Simulation summary

When PdIn2SnO6 (space group R3) is calculated with r²SCAN, the ΔE_f is -1.38 eV atom⁻¹.

When CuGa4AlTe8 (space group P-42m, tetragonal) is calculated with TASK, the m_h* (harmonic average over directions) is 0.829 m_e.

When Mg3CdZnSeTe4 (space group Cm, monoclinic) is calculated with r²SCAN, the minimum optical phonon frequency ω_min at the Γ point (imaginary modes negative) is 33.94 cm⁻¹, the relative permittivity ε_r (electronic contribution, averaged over directions) is 5.775 and the orientationally averaged refractive index in the long-wavelength limit is 2.403.

We ran GGA-PBEsol on SmAg2Ge2 (space group I4/mmm, tetragonal) ((001) in-plane biaxial strain of -1%) and found that its average volume per atom is 19.6 Å3/atom.

When chalcopyrite CuGaTe2 (+0.5% strain applied along the [110] axis) is calculated with HSE06, the mean transverse strain ε_trans is -0.131 %.

We ran GGA-PBEsol on WCo4Cu (space group F-43m, cubic) and found that its average volume per atom is 11.1 Å3/atom.

When TiAg2Al (space group Fm-3m, cubic) is calculated with MS2, the near-Fermi-level density of states (DOS, window half-width ≈ 0.2 eV) is 0.490 states/eV per atom and the mean Fermi velocity ⟨v_F⟩ is 4.404 10⁵ m/s.

We ran LDA on Cr2Ni2AgAu3 (space group Fmmm, orthorhombic) (remark: doubtful: it includes the strain energy of another functional's geometry) and found that its ΔE_f is 0.29 eV atom⁻¹.

When Cs2IrF6 (space group Fm-3m, cubic) ((111) in-plane biaxial strain of +1%) is calculated with vdW-DF-C09, the near-Fermi-level density of states (DOS, window half-width ≈ 0.2 eV) is 0.914 states/eV per atom, the electron spin polarization in an energy window around E_F is -97.72 % and the maximum local spin moment is 0.667 μ_B.

When RuCo3Rh (space group R3m) is calculated with GGA-PBEsol, the mass density is 10.71 g/cm^3, the average nearest-neighbor distance ⟨d_NN⟩ is 2.483 Å, the cell parameter a is 2.582 Å, the unit-cell edge length c is 30.70 Å and the mean distance between the rhodium site and the 12 closest atoms is 2.603 Å.

We ran HSE06 on MgTlO6I (space group P312) and found that its theoretical band gap E_g is 1.93 eV.

When SrMgZnSi2 (space group P4/nmm, tetragonal) is calculated with r²SCAN, the mass density is 3.745 g/cm^3 and the average nearest-neighbor distance ⟨d_NN⟩ is 2.676 Å.

We ran HSE06 on CsClF (space group I4/mmm, tetragonal) and found that its theoretical band gap E_g is 4.79 eV.

We ran GGA-PBEsol on RbTlIn2Cl4 (space group P2/m, monoclinic) and found that its average volume per atom is 32.1 Å3/atom.

We ran HSE06 on K2CdSiTe4 (space group I-42m, tetragonal) (I-42m-type order, 100% pairs of dissimilar atoms) and found that its theoretical band gap E_g is 1.91 eV.

When Ir3Pd (space group Pmmn, orthorhombic) is calculated with GGA-PBEsol, the near-Fermi-level density of states (DOS, window half-width ≈ 0.2 eV) is 1.475 states/eV per atom, the polycrystalline shear modulus in the Voigt-Reuss-Hill approximation is 116.8 GPa, the Hill-averaged Young's modulus is 313.8 GPa, the Poisson's ratio from the Hill-averaged bulk and shear moduli is 0.343, the polycrystalline longitudinal elastic wave velocity v_l is 4.949 km s⁻¹ and the aggregate shear-wave velocity V_S is 2.419 km s⁻¹.

We ran r²SCAN on ZrTaNbSb (space group I4/mmm, tetragonal) and found that its average volume per atom is 19.9 Å3/atom.

We ran HSE06 on Ga2AlB2As5 (space group Cm, monoclinic) (remark: doubtful: it includes the strain energy of another functional's geometry) and found that its relative energy taking the Cm atomic ordering with 42% unlike-species pairs as zero is -4.918 meV atom⁻¹.

When CuCNS (space group P6_3mc, hexagonal) is calculated with HSE06+BSE, the reflectance at 589 nm is 17.10 % and the n(589 nm) is 2.410.

When LiAs3O8 (space group C2/m, monoclinic) ((001) in-plane biaxial strain of +3%) is calculated with CHGNet 0.3.0 (machine-learned potential), the energy difference ΔE with respect to the unstrained lattice is 10.73 meV atom⁻¹ and the direction-averaged in-plane stress σ_ip (positive for tension) is 4.460 GPa.

We ran PET-OMat-S (machine-learned potential) on CaAg2GeS3Se (space group P2_1, monoclinic) and found that its minimum optical phonon frequency ω_min at the Γ point (imaginary modes negative) is 32.10 cm⁻¹.

When Ni4Cu5Al3 (space group P3m1, trigonal) is calculated with GGA-PBEsol, the near-Fermi-level density of states (DOS, window half-width ≈ 0.4 eV) is 0.473 states/eV per atom.

When Fe8Pt6CoPd (space group P-1, triclinic) (at 10 GPa) is calculated with HSE06, the near-Fermi-level density of states (DOS, window half-width ≈ 0.4 eV) is 0.208 states/eV per atom, the electron spin polarization in an energy window around E_F is -20.82 % and the maximum local spin moment is 3.543 μ_B.

When TaNbSn4 (space group I422, tetragonal) ((110) in-plane biaxial strain of +3%) is calculated with r2SCAN+SOC, the near-Fermi-level density of states (DOS, window half-width ≈ 0.2 eV) is 0.584 states/eV per atom.

We ran PBEsol+D3(BJ) on a two-dimensional structure of Tl3Ga3Se4Te2 (remark: doubtful) and found that its CBM depth below vacuum is 4.40 eV.

When TaCr3S8 (space group R-3m, rhombohedral) (120-degree spin ordering) is calculated with LDA, the near-Fermi-level density of states (DOS, window half-width ≈ 0.4 eV) is 0.646 states/eV per atom, the maximum local spin moment is 1.905 μ_B and the relative energy (ferromagnetic start = 0) is 38.71 meV per Cr atom.

When CaTaN2 (space group I4_1/amd, tetragonal) is calculated with MS0 (remark: doubtful: it includes the strain energy of another functional's geometry), the ΔE_f is -0.99 eV atom⁻¹. In the lab, CaTaN2 (R-3m) shows a formation enthalpy of -643.7 kJ/mol (powder, high-temperature oxide melt drop solution calorimetry).

We ran r²SCAN on Ag4InGa (space group Cmcm, orthorhombic) ((100) in-plane biaxial strain of -1%) and found that its cell parameter a is 8.706 Å, its b is 10.88 Å, its unit-cell edge length c is 4.524 Å, its mass density is 9.548 g/cm^3, its average nearest-neighbor distance ⟨d_NN⟩ is 2.774 Å and its shortest bond length from Ga to its first coordination sphere is 2.638 Å.

We ran SevenNet-l3i5 (machine-learned potential) on PtNi2Sn4 (space group R-3m, rhombohedral) and found that its average volume per atom is 19.7 Å3/atom.

We ran r²SCAN on Na3SbO4 (space group I-43m, cubic) and found that its ΔE_f is -1.67 eV atom⁻¹. In experiments on Na3SbO4 (phase not stated), the formation enthalpy is -352 kcal/mol (298 K).

When Ni2PdCuIn2 (space group P-6m2, hexagonal) is calculated with PET-OMat-S (machine-learned potential), the ΔE_f is -0.06 eV atom⁻¹.

We ran SG4 on SrSi2-type BaSi2 ((001) in-plane biaxial strain of +2.4%) and found that its average volume per atom is 25.0 Å3/atom. Experimentally, unstrained BaSi2 (P-3m1) has a volume of 25.20 Å³/atom (diffraction).